formula & symmetry & system & functional & volume [Å³ per atom] & expt. \\
\hline
InGaN2 & P3m1 & -3% biaxial strain in the (0001) plane & PBEsol & 12.8 & - \\
TaHfCN & P4/mmm, tetragonal & - & PBE & 11.5 & - \\
AgCu2Sn & P-6m2 & - & PET-OMat-S (machine-learned potential) & 18.3 & - \\
Heusler Pd$_2$LiGe & Fm$\bar{3}$m, cubic & uniaxial [001] strain of -1% & PBEsol & 13.4 & - \\
tetragonal potassium acid fluoride & - & at a pressure of 8 GPa & LDA & 10.5 & KHF2 (I4/mcm) at ambient pressure: volume 13.68 Å³/atom (diffraction) \\
body-centered cubic elemental sodium & - & at a pressure of 2 GPa & WC & 30.8 & Na (Im-3m) at ambient pressure: volume 37.71 Å³/atom (5 K, diffraction) \\
alpha-GeTe & R3m & at 1 GPa & AM05 & 25.8 & GeTe (Fm-3m) at ambient pressure: volume 27.16 Å³/atom (diffraction) \\
D022 titanium trialuminide & - & - & r²SCAN & 15.6 & - \\
fcc iridium & Fm$\bar{3}$m, cubic & - & PBE & 14.5 & volume 14.15 Å³/atom (diffraction) \\
NaN3 & R-3m & - & PET-OMAD-S (machine-learned potential) & 14.7 & - \\
hafnium titanium nitride HfTiN$_2$ & P4/nmm, tetragonal & - & PBEsol & 10.5 & - \\
fluorite-type cobalt disilicide & Fm$\bar{3}$m, cubic & at a pressure of 2 GPa & PET-OMat-S (machine-learned potential) & 12.7 & CoSi2 (Fm-3m) at ambient pressure: volume 12.87 Å³/atom (diffraction) \\
GaIn$_2$PSb$_2$ & I$\bar{4}$m2, tetragonal & - & PBEsol & 29.4 & - \\
lutetium indium nitride Lu$_2$InN$_3$ & P$\bar{3}$m1, trigonal & - & PBE & 13.4 & - \\
macedonite (lead(II) titanate) & - & biaxial ε$_∥$ = +2%, (001) plane & PBEsol & 12.6 & unstrained PbTiO3 (P4mm): volume 12.62 Å³/atom (298 K, diffraction) \\
rock-salt NaCl & Fm$\bar{3}$m, cubic & biaxial ε$_∥$ = -0.75%, (001) plane & optB88-vdW & 21.6 & unstrained NaCl (Fm-3m): volume 22.19 Å³/atom (diffraction) \\